First-principles data

Pd3TeSe (space group R3) by optB88-vdW -> calculated energy gap 0.00 eV
PtCd3 (space group Pmmm) by HISS -> calculated energy gap 0.00 eV
OsC4O4 (space group Ibam) by DD-RSH-CAM+SOC -> calculated energy gap 4.50 eV
W2NbHfC4 (space group Cmmm), lattice parameters set to HfNbTi2C4 values by HSE06 -> calculated energy gap 0.00 eV
MgCN2 (space group R-3m) by HSE06 -> calculated energy gap 5.13 eV
TiAg3LiSe4 (space group P-43m) by MS-B86bl -> calculated energy gap 1.43 eV
Ruddlesden-Popper Sr2TiO4 (space group I4/mmm), +0.5% biaxial strain in the (110) plane by SCAN+rVV10 -> calculated energy gap 2.45 eV; vs measured: unstrained Sr2TiO4 (I4/mmm): band gap 3.5 eV (powder, UV-Vis against BaSO4)
PbSiTeO6 (space group P312), on the lattice of PbGeTeO6 by HSE06 -> calculated energy gap 3.34 eV
Nb2Zr2CO3 (space group Cmmm) by optB88-vdW -> calculated energy gap 0.00 eV
GaHg2AgTe4 (space group I-42m), biaxially strained by -2.4% in the (001) plane by LDA -> calculated energy gap 0.00 eV
SnPd2Au (space group P3m1), lattice parameters set to AuAg2Sn values by PBEsol -> calculated energy gap 0.00 eV
TlScGeBr6 (space group P312) by CAM-B3LYP -> calculated energy gap 6.39 eV